SiSb3 [R-3m] | HSE06 (remark: doubtful: it includes the strain energy of another functional's geometry) | formation energy: 0.22 eV/atom
CoNi2Zn [P4/mmm] | PET-OMat-S (machine-learned potential) | formation energy: -0.09 eV/atom
barium azide [P21/m] | PBEsol+D3 | formation energy: -0.47 eV/atom; vs observed: formation enthalpy = -22 kJ/mol, or -0.0326 eV/atom
TiCuAl2 [P4/mmm] | RPA@r²SCAN | formation energy: -0.32 eV/atom
Ti5NbCo6 [Immm] | PBEsol | formation energy: -0.37 eV/atom
Cu3VSSe3 [R3m] | BLYP (remark: doubtful: it includes the strain energy of another functional's geometry) | formation energy: -0.55 eV/atom
Zr3HfCN3 [P4/mmm] | vdW-DF2 | formation energy: -1.72 eV/atom
Cr5PtPdNi3 [Amm2] | r2SCAN (remark: doubtful) | formation energy: -0.07 eV/atom
FePb4 [P4/mcc] | PET-OMat-S (machine-learned potential) | formation energy: 0.18 eV/atom
Ga3AlNAs3 [Pmm2] | PBEsol | formation energy: -0.29 eV/atom
Ce2Ni4InSi3 [P-4m2] | SevenNet-l3i5 (machine-learned potential) | formation energy: -0.67 eV/atom
TaMo6 [Fmmm] | mBEEF (remark: doubtful: it includes the strain energy of another functional's geometry) | formation energy: -0.04 eV/atom
LaZnPS [R-3m] | BEEF-vdW | formation energy: -1.23 eV/atom
Ge4RuCo4Ni [P4/mmm] | PET-OMat-S (machine-learned potential) | formation energy: -0.04 eV/atom
orthorhombic calcium zirconate [Pnma] | PBEsol | formation energy: -3.41 eV/atom; vs observed: formation enthalpy = -1776 kJ/mol (powder, 298.15 K, hydrofluoric acid solution calorimetry)
Mg2NiS4 [Imma] | r2SCAN | formation energy: -0.89 eV/atom
K2ScTlCl6 [R3], R3 ordered phase, 30% dissimilar pairs | PET-OMat-S (machine-learned potential) | formation energy: -2.04 eV/atom
Zr3CP [Cmcm] | PBEsol | formation energy: -1.15 eV/atom
La4Li4SiGe3 [C2] | LDA (remark: doubtful: it includes the strain energy of another functional's geometry) | formation energy: -0.45 eV/atom
AgFeClBr3 [P1] | MACE-MPA-0 (machine-learned potential) | formation energy: -0.69 eV/atom
LiFePb2O6 [I4/m] | rMS-RPBEl (remark: doubtful: it includes the strain energy of another functional's geometry) | formation energy: -0.90 eV/atom
Rh3Co5 [I-4m2] | rMS-RPBEl (remark: doubtful: it includes the strain energy of another functional's geometry) | formation energy: 0.04 eV/atom
La2YLuO6 [Pm] | PBEsol | formation energy: -3.55 eV/atom
WMo2S5Te [P3m1] | vdW-DF2 | formation energy: -0.73 eV/atom
Cu2HgSnSeTe3 [Ama2] | r2SCAN | formation energy: -0.22 eV/atom
Zr3TiC2Sn2 [P3m1] | PET-OMAD-S (machine-learned potential) | formation energy: -0.86 eV/atom
Ti2PdAuGa4 [Amm2] | PBEsol | formation energy: -0.43 eV/atom
LiZn2AlSe4 [I-4] | r2SCAN | formation energy: -1.04 eV/atom
YGeNO2 [Imma] | r2SCAN | formation energy: -2.04 eV/atom
Y2Cu4Pb5 [I4/mmm] | r²SCAN+rVV10 | formation energy: -0.15 eV/atom
Sr2SnS3 [C2/c] | HSE06 | formation energy: -1.67 eV/atom
Co5CuGa4 [P4/mmm] | PET-OMat-S (machine-learned potential) | formation energy: -0.16 eV/atom